| formula | symmetry | case | method | remark | result | experimental value |
|---|---|---|---|---|---|---|
| PtS₂ | #166 | - | GW (G0W0 from r2SCAN) | - | computed electronic band gap 2.23 eV | PtS2 (P-3m1): band gap 0.7 eV (powder, quoted from Hulliger) |
| NiAs-type ScTe | P63/mmc | -1.6% uniaxial strain along [11-20] | MS2 | - | average volume per atom 25.0 Å^3/atom | - |
| PbV₄SiN₂ | #10 | - | PBEsol | - | electronic density of states near the Fermi level (within about 0.2 eV) 0.904 states/eV per atom; G_Hill 46.53 GPa; Young's modulus E in the Hill approximation 128.5 GPa; Poisson's ratio (Voigt–Reuss–Hill average) 0.381; v_L (polycrystal) 5.558 km s⁻¹; S-wave velocity of the polycrystalline material 2.437 km s⁻¹ | - |
| ZrMnZn3Hg | R3m | +0.8% uniaxial strain along [0001] | AM05 | - | computed electronic band gap 0.00 eV | - |
| In₃AuPd₁₂ | #123 | - | PET-OMat-S (machine-learned potential) | without LO-TO splitting | top zone-centre optical mode 191 cm-1 | - |
| GaAlZn₈Ti₁₀ | #139 | - | WC | doubtful: it includes the strain energy of another functional's geometry | E_f -0.32 eV/atom | - |
| AuNaTe | #194 | - | LDA | - | average volume per atom 24.7 Å^3/atom | volume 25.54 Å³/atom (diffraction) |
| PtAuSn6 | R-3 | - | HSE06 | - | computed electronic band gap 0.00 eV | - |
| AlPd₇ | #139 | - | r2SCAN | - | E_f -0.34 eV/atom | - |
| CoFe₃V₂ | #194 | - | MACE-MPA-0 (machine-learned potential) | - | incompressibility 137 GPa | - |
| HfAgSi2 | P4/nmm | - | HSE06 | without LO-TO splitting | top zone-centre optical mode 310 cm-1 | - |
| MgCdRh8Zn4Si2 | I4/mmm | +1.5% shear strain between [001] and [100] | r2SCAN | - | electronic density of states near the Fermi level (within about 0.4 eV) 0.314 states/eV per atom; energy relative to the unstrained structure 0.997 meV/atom; stress in shear 1.557 GPa | - |
| VTiHf₂O₈ | #47 | - | SOGGA | doubtful: it includes the strain energy of another functional's geometry | energy relative to the ordered Imm2 structure 14.10 meV/atom | - |
| Ag₆Au₂V | #12 | - | PBEsol | not the ground state | ρ 12.20 g/cc; mean nearest-neighbour distance 2.806 angstrom; unit cell dimension a 12.41 angstrom; lattice constant b 4.019 angstrom; length of lattice vector c 6.307 angstrom; conventional unit-cell parameter β 109.2 deg | - |
| GaIn₂Te₂S | #99 | at 4 gigapascals | TM | - | reflectance (589 nm) 40.04 %; refractive index at a wavelength of 589 nm 2.896; extinction coefficient at 589 nm 2.034; refractive index at a wavelength of 193 nm 1.007; extinction coefficient at 193 nm 2.233 | - |
| CrTa₈ | #139 | - | PBEsol | - | average volume per atom 17.0 Å^3/atom | - |
| GeAsSe | #52 | (001) in-plane biaxial strain of +2.25% | HSE06+D3(BJ) | - | computed min. direct gap 2.157 eV | - |
| C₈H₅ClN₄ | #2 | - | r2SCAN | - | average electron effective mass 2.31 mₑ | - |
| Pd₃Fe₃Mn₂ | #166 | - | PBEsol | not the ground state | total magnetic moment per atom 2.05 Bohr magnetons per atom | - |
| CuLi₃Br₆ | #146 | - | HSE06 | - | average volume per atom 23.3 Å^3/atom | - |
| CaTiPb2O6 | P4mm | +1.5% biaxial strain in the (001) plane | PBEsol | - | average electron effective mass 0.35 mₑ | - |
| Co₄WTi₅ | #123 | at 4 gigapascals | r2SCAN | - | unit cell dimension a 3.010 angstrom; length of lattice vector c 14.62 angstrom; ρ 8.264 g/cc; mean nearest-neighbour distance 2.564 angstrom; mean distance between the cobalt site and the 8 closest atoms 2.564 angstrom | - |
| BSeS | #2 | - | vdW-DF2 | - | E_f -0.31 eV/atom | - |
| BaAs | #187 | - | PET-MAD-S 1.6 (machine-learned potential) | - | G_Hill 18.15 GPa; Young's modulus E in the Hill approximation 46.43 GPa; elastic tensor component C11 69.60 GPa; elastic tensor component C12 37.57 GPa; elastic tensor component C13 14.19 GPa; elastic tensor component C33 53.54 GPa | - |